With GGA-PBE, we obtain for K4Fe3F12 (R-3m) a largest atomic moment of 3.71 μB, a magnetisation of 0.00 T and a lead of parallel spins over the best other order of -51 meV per magnetic atom. When it is measured, the net moment is 0.285 μB/atom (at 10 K, by magnetisation and neutron diffraction, on a powder).